{"formula": "hafnium tantalum carbide HfTaC₂", "sg": "P4/nmm", "case": "(110) slab, 4.5 Å film", "xc": "HSE", "electron work function [eV]": 3.02}
{"formula": "intermetallic MgNi₂Cu₃", "sg": "R-3m", "xc": "EAM (force field)", "remark": "doubtful: it relaxed to a cell whose proportions differ from the given one's by over 8%; without LO-TO splitting", "highest Γ-point phonon frequency [cm^-1]": 364}
{"formula": "intermetallic Hf₂Ag₅Au₃", "sg": "Amm2", "xc": "r²SCAN", "mass per unit volume [g/cm^3]": 13.59, "mean nearest-neighbour (NN) spacing [Å]": 2.848, "lattice parameter a [Å]": 5.000, "cell length b [Å]": 4.998, "c lattice constant [Å]": 14.55, "mean nearest-neighbour (NN) distance of gold for a coordination number of 10 [Å]": 2.893}
{"formula": "ordered Sb₂S₀.₅Se₀.₅Te₂", "sg": "Cm", "case": "two-dimensional structure, 1 layer", "xc": "r2SCAN+D3(BJ)", "effective mass of electrons [mₑ]": 0.13}
{"formula": "intermetallic Fe₂CoGa", "sg": "P4/mmm", "xc": "HISS", "largest atomic spin magnetic moment [μB]": 3.139}
{"formula": "zinc gallium tin nitride Zn₃Ga₂Sn₃N₈", "sg": "P-4", "xc": "DFT-LDA", "modulus of rigidity (Hill average) [GPa]": 81.05, "isotropic Young's modulus in the Voigt–Reuss–Hill (VRH) scheme [GPa]": 208.9, "C11 [GPa]": 225.5, "C12 [GPa]": 135.6}
{"formula": "intermetallic Sr₄Sn₂Bi₅", "sg": "P2/m", "xc": "r2SCAN+SOC", "atomic volume [Å³/atom]": 35.1}
{"formula": "potassium lead iridium hydride KPbIrH₆", "sg": "P3m1", "xc": "MACE-MPA-0+D3(BJ) (machine-learned potential)", "formation enthalpy [eV per atom]": -0.21}
{"formula": "(11-20) Hf₂CSn surface", "sg": "R3m", "case": "6.6 Å film", "xc": "r²SCAN", "electron work function [eV]": 3.62}
{"formula": "intermetallic LiBaBi", "sg": "P6₃/mmc", "case": "S at the Bi position, 1 in 8", "xc": "HSE", "remark": "doubtful: it includes the strain energy of another functional's geometry", "substitutional energy [eV]": -0.41}
{"formula": "ordered SnS₁.₅Se₀.₅", "sg": "P3m1", "case": "Al at the Sn position (next to 6 S), 1 in 8", "xc": "r2SCAN+D3(BJ)", "remark": "doubtful", "net spin magnetisation per cell [μB]": 0.001, "largest atomic spin magnetic moment [μB]": 0.000}
{"formula": "Ba7Bi3O2", "sg": "I4/mmm", "case": "neutral O vacancy, 24-atom cell", "xc": "DFT-LDA", "average DOS within approximately ±0.4 eV of the Fermi level [states/eV per atom]": 0.660}
{"formula": "(100) Ba₂AgSbO₆ surface", "sg": "I4/m", "case": "11.2 Å film", "xc": "HSE", "E_surf [J/m2]": 0.93}
{"formula": "lanthanum nickel oxide LaNiO₃", "sg": "R-3c", "experimental value": "volume 11.25 Å³/atom (diffraction)", "xc": "GGA-PBEsol", "atomic volume [Å³/atom]": 10.9}
{"formula": "ordered Sr₀.₅Ca₀.₅Cl₂", "sg": "Cmmm", "xc": "r²SCAN", "atomic volume [Å³/atom]": 31.0}
{"formula": "Mg2ZnO3", "sg": "Ama2", "case": "(010) surface, 7.9 Å film", "xc": "HSE", "mean nearest-neighbour (NN) spacing [Å]": 1.889, "extent of the slab's atomic coordinates along the surface normal [Å]": 5.890, "separation of the closest pair of atoms [Å]": 1.784}
{"formula": "Ag2AlTe3", "sg": "Cc", "case": "(010) surface, 6.6 Å film", "xc": "PET-OMat-S (machine-learned potential)", "E_surf [J/m2]": 0.29}
{"formula": "alpha-lithium magnesium nitride", "sg": "F-43m", "xc": "WC", "atomic volume [Å³/atom]": 10.5}
{"formula": "Sr4CaO5", "sg": "I4/m", "case": "(110) surface, 5.6 Å film", "xc": "HISS", "ionization potential [eV]": 4.54}
{"formula": "intermetallic Ti₅Ru₄Cu", "sg": "P4/m", "case": "neutral N interstitial defect, 30-atom cell", "xc": "HSE", "average DOS within approximately ±0.4 eV of the Fermi level [states/eV per atom]": 0.383}
{"formula": "SrB₂NbO₆", "sg": "R-3", "case": "neutral missing O atom, 30-atom cell", "xc": "HSE", "average DOS within approximately ±0.4 eV of the Fermi level [states/eV per atom]": 0.186}
{"formula": "CuAg₂InTiSe₄", "sg": "P-42m", "xc": "HSE", "calculated bandgap [eV]": 2.05}
{"formula": "rhodium nickel germanide Rh₄Ni₃Ge", "sg": "I4/mmm", "case": "(100) slab, 7.6 Å film", "xc": "HSE", "average DOS within approximately ±0.2 eV of the Fermi level [states/eV per atom]": 0.264, "DOS spin polarization near EF [%]": -5.66, "largest atomic spin magnetic moment [μB]": 1.374}
{"formula": "intermetallic Ru₂PtGa₃", "case": "slab model of the (010) surface, about 13 Å thick ({110} on the underlying cubic axes), with Fe for the outermost Ru", "xc": "DFT-LDA", "DOS spin polarization near EF [%]": -49.23, "largest atomic spin magnetic moment [μB]": 2.058}
{"formula": "AcHO₂", "sg": "P2₁/m", "xc": "r²SCAN", "effective mass of electrons [mₑ]": 0.40}
{"formula": "(100) intermetallic Au₄Ag₃Sn₂ surface", "sg": "C2/m", "case": "17.5 Å film", "xc": "SG4", "remark": "doubtful: it includes the strain energy of another functional's geometry", "E_surf [J/m2]": 0.89}
{"formula": "strontium rhodium antimonide Sr₂Rh₃Sb₄", "sg": "Fmmm", "case": "(001) slab, 19.9 Å film", "xc": "r2SCAN+SOC", "electron work function [eV]": 3.58}
{"formula": "ordered CsNa₁.₅Li₀.₅As", "sg": "Pm", "case": "neutral missing Cs atom (site 2 of 2), 32-atom cell, from the pure elements", "xc": "PBEsol+D3(BJ)", "remark": "doubtful: it includes the strain energy of another functional's geometry", "formation energy [eV]": 2.03}
{"formula": "manganese palladium platinum oxide MnPdPtO₆", "sg": "P312", "xc": "rev-vdW-DF2", "formation enthalpy [eV per atom]": -0.95}
{"formula": "zircon-type LuVO4", "sg": "I41/amd", "case": "Ag substituting for Lu, 1 in 6", "experimental value": "LuVO4 (I41/amd): optical gap 3.76 eV (at an unstated temperature, by optical absorption, on a single crystal)", "xc": "DD-r2SCANH", "calculated max. energy gap near EF [eV]": 2.432, "calculated occupied-unoccupied gap [eV]": 0.000, "net spin magnetisation per cell [μB]": 2, "largest atomic spin magnetic moment [μB]": 0.683}
{"formula": "intermetallic Co₃CuAl₄", "sg": "P4/mmm", "case": "Cd at the Al position (13-fold site), 1 in 16", "xc": "r2SCAN+SOC", "substitutional energy [eV]": 1.72}
{"formula": "Cu2FeSnS4", "sg": "P-42m", "xc": "r²SCAN", "largest atomic spin magnetic moment [μB]": 3.349}